DFT results

Calculations on AsBaHMg [P4/nmm] with BEEF-vdW yield a hole mass (harmonic mean over directions) of 0.604 m_e, a shear modulus (Hill average) of 24.52 GPa, a Young's modulus (Hill average) of 59.56 GPa, an elastic constant C11 of 86.26 GPa and an elastic constant C12 of 10.91 GPa.
With r²SCAN, we obtain for Nb on the Ti site (Nb(Ti)) (next to 6 Al, 2 Cu and 4 Ti) in Al5CuTi6 [Cmmm] (1 in every 18 substituted) a density of states within about 0.4 eV of the Fermi level of 0.821 states/eV per atom.
Calculations on the (110) surface of Heusler GaNi2Ti [Fm-3m] (6.2 Å thick film) with GGA-PBEsol yield a surface energy of 1.94 J/m².
Calculations on Hf substituting for Zr (7-fold site) in Zr3CoSi3 [C2/m] (1 in 18) with r²SCAN yield a substitution energy of 0.26 eV.
Calculations on Cu3GeTe4 [I-42m] with r²SCAN yield a density of states within about 0.4 eV of the Fermi level of 0.426 states/eV per atom.
With vdW-DF2, we obtain for CaNi2O5 [Pmmn] a density of states within about 0.4 eV of the Fermi level of 0.380 states/eV per atom, a spin polarisation near the Fermi level of -10.48 % and a largest spin moment on one atom of 0.719 μB.
With HSE, we obtain for AuCuSi2Sr [I-4m2] a density of states within about 0.2 eV of the Fermi level of 0.260 states/eV per atom.
With HLE16, we obtain for AsB8P6Sb [Amm2] a mean electronic relative permittivity of 8.944 and a long-wavelength refractive index (mean over directions) of 2.991.
Calculations on Pt4Ag2Se7S [C2] (far pair) with HSE yield a density of states within about 0.4 eV of the Fermi level of 0.423 states/eV per atom.
With HISS, we obtain for I3Np [P63/m] (remark: not the ground state) a net moment of 1.00 μB per atom.
With PET-OMat-S (machine-learned potential), we obtain for the (110) surface of FeLiPtTi [F-43m] (8.3 Å thick film) a surface energy of 1.57 J/m².
In the lab, LiNbO2 (P63/mmc) shows a volume of 9.66 Å³/atom (diffraction). With r²SCAN, we obtain for LiNbO2 [R3m] a volume of 9.6 Å³ per atom.
With HSE, we obtain for a neutral P monovacancy (V(P)) (site 3 of 4) in ordered In0.25Al0.75P [R3m] (cell size N_atoms = 32) a computed widest gap near the Fermi level of 0.435 eV and a computed gap between filled and empty levels of 0.000 eV.
With GGA-PBEsol, we obtain for CdNi3O7 [R-3] an energy of formation of -0.83 eV per atom.
With GGA-PBEsol, we obtain for S substituting for Cl in Cs2TiF4Cl2 [C2/m] (1 in 8) a computed widest gap near the Fermi level of 1.829 eV and a computed gap between filled and empty levels of 0.343 eV.
With LDA, we obtain for a neutral Rb monovacancy (V(Rb)) in Hg2InRbTe4 [I222] (32-atom simulation cell, with respect to the elemental phases) (remark: doubtful: it includes the strain energy of another functional's geometry) a defect formation energy of 3.74 eV.
Calculations on AsS2Y3 [P-3m1] with PET-OMAD-S (machine-learned potential) yield an elastic constant C44 of 72.41 GPa, a Poisson's ratio (Hill average) of 0.283, a longitudinal speed of sound in a polycrystal of 5.347 km/s, a transverse speed of sound in a polycrystal of 2.940 km/s and an elastic Debye temperature of 351.4 K.
With r²SCAN+rVV10, we obtain for the (100) surface of TaNb3C2 [Pmn21] (4.6 Å film) a density of states within about 0.2 eV of the Fermi level of 0.500 states/eV per atom.
Calculations on 9R-BaRuO3 [R-3m] with AM05 yield a density of states within about 0.4 eV of the Fermi level of 0.598 states/eV per atom.
With revM06, we obtain for MgCdS2 [P3m1] a computed widest gap near the Fermi level of 4.272 eV and a computed gap between filled and empty levels of 4.272 eV.
With PBEsol+DMFT, we obtain for a neutral Te monovacancy (V(Te)) (3-fold site) in Ba2Cl2NiO10Te4 [P-1] (cell size N_atoms = 38) a largest lasting moment of a d shell in the paramagnet of 1.045 μB and a largest instantaneous moment of a d shell of 1.381 μB.
Calculations on the (010) surface of Cd2HgO3 [Imm2] (10.8 Å thick film) with HSE yield an ionization potential of 6.34 eV.
With optB86b-vdW+SOC, we obtain for the (100) surface of AsNpTe [P4/nmm] (8.1 Å thick film) (remark: doubtful: it includes the strain energy of another functional's geometry) a surface energy of 1.16 J/m².
Calculations on Ag substituting for Au in CaAu2Zn2Ga2 [R-3m] (25% Ag) with r²SCAN (remark: doubtful: differences from other cells or methods may come from unequal k-meshes, smearings or other settings) yield a lattice constant a of 4.387 Å, a lattice constant c of 24.21 Å and a change in volume per atom of -0.059 %.